CsPd5TlTe2 (#123) by GGA-PBEsol -> bulk resistivity at room temperature 36.6 uOhm cm
MgBeBr4 (#63) by rev-vdW-DF2 -> ΔEf -1.22 eV/atom
platinum digermanide (#225) by r2SCAN with the coupling to phonons -> Sommerfeld constant γ from r2SCAN 4.31 mJ/(mol K²)
BaAg4Te3 (Cm) by r2SCAN+rVV10 -> ΔEf -0.57 eV/atom
Au3Cd (#194) by GGA-PBEsol -> ρ 16.71 g/cm3, D(EF) 0.26 per eV per atom
Pb3As2 (R-3m) by rev-vdW-DF2 -> atomic volume 29.3 A^3/atom
CaPdSb (Pnma) by r2SCAN+rVV10 -> atomic volume 22.3 A^3/atom
Ca2Au2Pb (#127) by r2SCAN, for the best-conducting or the mean polarisation -> lowest plasmon energy (best-conducting or mean polarization) 10.61 eV
copper tantalum nitride (#11) by r²SCAN -> net spin moment 0.00 μ_B/atom
calcium hexafluorozirconate (#84) by r²SCAN -> ΔEf -4.14 eV/atom
Er7Ni2Te2 (#44) by r²SCAN -> ΔEf -0.75 eV/atom
Li2PdPt (#139) by r2SCAN+rVV10 -> ρ 9.80 g/cm3, energy relative to competing phases 74 meV atom⁻¹, cohesive energy 3.86 eV/atom, D(EF) 0.28 per eV per atom
Cs2Cd6As5 (#166) by r2SCAN, from the Fermi surface -> mean intraband plasma frequency 1.29 eV
Tl2SnAs2S6 (#147) by HSE -> theoretical lowest direct bandgap 1.78 eV [observed: band gap 1.68 eV (powder, diffuse reflectance)]
SbNTeO7 (#5) by r²SCAN -> ρ 4.31 g/cm3, energy relative to competing phases 70 meV atom⁻¹, cohesive energy 3.79 eV/atom
lithium metavanadate (#161), gap: own, wavelength: 589, thickness: 500 by r2SCAN+rVV10 -> theoretical blueshift of the optical absorption onset from the electronic band gap 0.28 eV, index of refraction at 589 nm 2.85, Δn at 589 nm 0.492
PdAsS (#29) by r²SCAN -> solar absorptance αs (flat surface) 50 %, visible light transmission (VLT) at 200 nm film thickness 0.0 %
InBO2 (#166) by HSE -> theoretical bandgap energy 1.25 eV
TiWOs (P4mm) by r²SCAN -> atomic volume 15.1 A^3/atom
Nb4AsPTe4 (#164) by r2SCAN+rVV10 -> theoretical bandgap energy 0.00 eV
GeSF2 (#36) by HSE -> theoretical bandgap energy 4.78 eV
NdZnPO (R-3m) by r²SCAN -> ΔEf -2.04 eV/atom
GaAlBr2Cl2 (#42) by HSE -> theoretical lowest direct bandgap 4.67 eV
LuCo2B2 (#139) by GGA-PBEsol -> maximum-to-minimum directional resistivity ratio 1.45, e-ph-limited resistivity at 300 K, minimised over current direction 9.77 uOhm cm, resistivity of a square wire of width 8 nm at 300 K 19.5 uOhm cm